DFT results

According to PBE+D3(BJ), an atomically thin sheet of MoSeTe [P2₁/m] (2L) has a work function of 4.68 eV.

According to HSE06+D3(BJ), zinc-blende CuCl [F-43m] has a calculated Eg (direct) of 2.340 eV. In experiments on CuCl (F-43m), the band gap is 3.35 eV.

At the DFT-PBE level, Ga₄PAs₂Sb(010) [Cm] (thickness t = 8.2 Å) shows a mean nearest-neighbour (NN) spacing of 2.447 Å, a film thickness measured between the outermost atomic centers of 7.101 Å and a shortest nearest-neighbor distance of 2.349 Å.

At the PBE+D3 level, high-temperature clinoenstatite (MgSiO3) [C2/c] (remark: doubtful: it includes the strain energy of another functional's geometry) shows a ΔEf of -2.82 eV/atom. Measurements on MgSiO3 (Pbca) find a formation enthalpy of -1546 kJ/mol, or -3.204 eV/atom (298.15 K, critical evaluation of calorimetric and phase-equilibrium data).

At the DFT-PBEsol level, Mg_Ga in Cd₂GaTaP₄ [Pmm2] (on 1 of 4 sublattice sites) shows a calculated gap between the highest occupied and lowest unoccupied levels of 0.000 eV.

At the DFT-r2SCAN level, CsCl-type ZrOs(110) (thickness t = 13.9 Å) shows a calculated bandgap of 0.00 eV. As measured, bulk ZrOs (Pm-3m) has a band gap of 0 eV (a metal, no gap).

At the DFT-PBEsol level, CsCl-type YRh shows an electronic DOS in a window of about ±0.2 eV centered on the Fermi energy of 0.527 states/eV per atom.

At the DFT-PBE level, the (110) surface of AgAl3 [P2/c] (14.3 Å film) shows a mean nearest-neighbour (NN) spacing of 2.774 Å, a film thickness measured between the outermost atomic centers of 13.49 Å and a shortest nearest-neighbor distance of 2.659 Å.

At the DFT-PBEsol level, Ga3Al3AsP5 [Cm] shows a ΔEf of -0.46 eV/atom.

At the r2SCAN+rVV10 level, Br_Se (next to 3 Pt) in HfPtSe₄ [P3̄m1] (on 1 of 16 sublattice sites) (remark: doubtful: it includes the strain energy of another functional's geometry) shows a substitution energy of 0.57 eV.

According to MS2, CaGa₂As₂ [R3̄m] (remark: doubtful: it includes the strain energy of another functional's geometry) has a ΔEf of -0.64 eV/atom.

According to DFT-PBEsol, neutral V_Ge (site 1 of 5) in Ge₅Si₇ [P3m1] (36-atom host supercell) has an average outward relaxation of the first-neighbor shell around the defect of -0.417 Å and a largest host-atom relaxation distance of 0.464 Å.

At the DFT-PBE level, the (110) surface of MnCoNi2 [Pmmm] (8.3 Å film) shows a work function of 4.70 eV.

According to PW91, L12 Au₃Li has a Fermi-surface average of vF of 8.280 10⁵ m/s.

According to DFT-PBE, In2Al5GaO12 [P1] has a density of 4.687 g/cm³, a mean nearest-neighbour (NN) spacing of 1.836 Å, a lattice parameter a of 6.186 Å, a cell length b of 6.444 Å, a lattice parameter c of 6.639 Å and an average distance d_avg from Ga to the 4 nearest atoms of 2.015 Å.

At the MACE-MPA-0 (machine-learned potential) level, Se substituting for S in Tl3VS4 [I-43m] (1 in 16) shows a substitution energy of 0.12 eV.

At the DFT-PBE level, the (10-10) surface of HfSiC2 [P63mc] (8.8 Å film) shows a mean nearest-neighbour (NN) spacing of 1.945 Å, a film thickness measured between the outermost atomic centers of 8.030 Å and a shortest nearest-neighbor distance of 1.778 Å.

According to MACE-MPA-0 (machine-learned potential), YScTaNbO8 [P2] has a θD from elastic constants of 405.4 K.

According to WC, a sheet of W2MoTe2S2Se2 (remark: doubtful: it includes the strain energy of another functional's geometry) has a ΔEf of -0.56 eV/atom.

At the PET-OMat-S (machine-learned potential) level, Ta₂MoSiN₂ [Amm2] shows a volume of 13.4 Å^3/atom.

According to DFT-PBE, NiS(110) [Fm3̄m] (thickness t = 9.9 Å) has a work function of 4.76 eV.

At the DFT-PBE level, phenacite-type Ge₃N₄(0001) (thickness t = 4.6 Å) shows an ionization potential of 5.97 eV.

At the PBE0@PBE level, the (11-20) surface of CdHgBe2S4 [P3m1] (3.7 Å film) shows a calculated Eg (direct) of 4.134 eV.

According to PET-MAD-S 1.6 (machine-learned potential), LaB₅C(110) [P4mm] (thickness t = 11.8 Å) has a surface energy γ of 2.07 J m⁻².

At the HSE06@PBE level, AlTaO₄(001) [P2/c] (thickness t = 7.3 Å) shows an ionization potential of 7.87 eV.

At the PBE+D3(BJ) level, S [C2] (remark: doubtful) shows a lattice parameter a of 7.497 Å and a cell length b of 4.325 Å.

At the DFT-PBEsol level, a (11-20) film of Si3C (about 8 Å thick, with Sn for the outermost Si) shows an electronic DOS in a window of about ±0.2 eV centered on the Fermi energy of 0.269 states/eV per atom.

According to PBE+D3(BJ), a sheet of Zr2Se3S [Cm] (2 layers) has an electron affinity of 5.29 eV.

At the PBE+D3(BJ) level, NaLi3Cl4 [Pm-3m] shows a highest phonon frequency at q = 0 for the cell used in the calculation of 299.8 1/cm and a mixing energy relative to NaCl and LiCl in the Fm3̄m structure of 35.91 meV/atom.

According to HSE06@PBE, ordered Ge₀.₅Si₀.₅O₂(110) [C222₁] (thickness t = 15.2 Å) has an electron affinity of 3.62 eV.

At the DFT-PBE level, Ga₂S₃(112̄0) [R3̄c] (thickness t = 12.4 Å) shows a surface energy γ of 0.08 J m⁻².

At the optB88-vdW level, the (10-10) surface of w-BN [P63mc] (8.8 Å film) shows an ionization potential of 6.62 eV.